huanzalaite (MgWO4): calculated and measured properties

Band gap. Calculations give 5.73 eV with GW (G₀W₀@HSE06), 5.72 eV with PBE0, 5.41 eV with G₀W₀@r2SCAN, on the r2SCAN structure, 3.39 eV with WC, 4.64 eV with r2SCANh, on the r2SCAN structure, 3.73 eV with SCAN, 3.32 eV with GGA-PBE, 5.36 eV with GW (G₀W₀@r2SCAN), 3.95 eV with r2SCAN+U, 3.31 eV with GGA-PBEsol, 4.38 eV with mBJ, 3.43 eV with revTPSS, 5.85 eV with PBE0@PBE and 6.16 eV with DD-RSH-CAM with spin-orbit coupling. Measurements give 4.06 eV (wolframite, monoclinic), 4.17 eV (optical gap, at an unstated temperature, by ultraviolet–visible spectroscopy, on a sample made by solid-state reaction) and 4.95 eV (77 K, excitation threshold of thermally stimulated luminescence).